{"formula": "CsCl-type TiFe", "xc": "r2SCAN", "net magnetization [Bohr magnetons per atom]": 0.0}
{"formula": "Mn5Ir2PtTe2", "sg": "P4/nmm", "case": "transition: Néel", "xc": "PBE force theorem, Monte Carlo", "T_N (magnetic force theorem) [K]": 592}
{"formula": "Mn2AsP", "sg": "Pmmn, orthorhombic", "xc": "r2SCAN", "largest local moment [Bohr magnetons]": 3.42, "Js [T]": 0.00, "abs((N_↑ − N_↓)/(N_↑ + N_↓)) at EF [%]": 0.0, "magnetic energy difference ΔE = E_other − EFM (lowest-energy other order) [meV per magnetic atom]": -11}
{"formula": "LaMnRuO6", "sg": "P312, trigonal", "xc": "r2SCAN", "calculated band-gap energy [eV]": 1.3}
{"formula": "YZnAsO", "sg": "P6_3mc, hexagonal", "xc": "r2SCAN", "net magnetization [Bohr magnetons per atom]": 0.0}
{"formula": "Ba2(BO3)I", "sg": "P-42_1m, tetragonal", "xc": "PBE", "density [g/cm3]": 4.26, "decomposition energy (negative if stable) [meV per atom]": 55, "cohesive energy Ec [eV per atom]": 5.49}
{"formula": "anti-K2NiF4-type Ca4Sb2O", "xc": "r2SCAN+rVV10", "mean atomic volume [Å3/atom]": 25, "experiment": "volume 25.53 Å³/atom (diffraction)"}
{"formula": "FeF3", "sg": "P6_322, hexagonal", "xc": "r2SCAN+U", "largest local moment [Bohr magnetons]": 4.09, "Js [T]": 0.00, "magnetic energy difference ΔE = E_other − EFM (lowest-energy other order) [meV per magnetic atom]": -119, "experiment": "FeF3 (Fd-3m): ordered moment 3.32 μB (for Fe, by neutron scattering); FeF3 (R-3c): saturation magnetisation 0.00402 T (300 K, weak ferromagnetic moment)"}
{"formula": "BeMo2O4", "sg": "Fd-3m, cubic", "xc": "r2SCAN", "density [g/cm3]": 6.64, "decomposition energy (negative if stable) [meV per atom]": 101, "cohesive energy Ec [eV per atom]": 5.88, "density of states at the Fermi level [per eV per atom]": 0.11}
{"formula": "MoMnP", "sg": "Pnma, orthorhombic", "xc": "r2SCAN", "largest local moment [Bohr magnetons]": 2.31, "Js [T]": 0.00, "abs((N_↑ − N_↓)/(N_↑ + N_↓)) at EF [%]": 0.0, "magnetic energy difference ΔE = E_other − EFM (lowest-energy other order) [meV per magnetic atom]": -78}
{"formula": "Mn2BiP", "sg": "P6_3/mmc, hexagonal", "xc": "r2SCAN", "mean atomic volume [Å3/atom]": 19}
{"formula": "RbFeF3", "sg": "Cmmm, orthorhombic", "xc": "r2SCAN+U", "enthalpy of formation [eV per atom]": -2.8}
{"formula": "Sr2FeZn3As4", "sg": "P3m1, trigonal", "xc": "r2SCAN", "net magnetization [Bohr magnetons per atom]": 0.0}
{"formula": "ThOs3P2", "sg": "P6/mmm", "xc": "r2SCAN", "net magnetization [Bohr magnetons per atom]": 0.0}
{"formula": "orthorhombic SrTcO3", "case": "transition: Néel", "xc": "r2SCAN linear response, mean field", "T_N^MFA (linear response) [K]": 1063}
{"formula": "Ba3Pb2Fe4O11", "sg": "I4/mmm, tetragonal", "xc": "r2SCAN", "largest local moment [Bohr magnetons]": 3.60, "Js [T]": 0.00, "magnetic energy difference ΔE = E_other − EFM (lowest-energy other order) [meV per magnetic atom]": -214}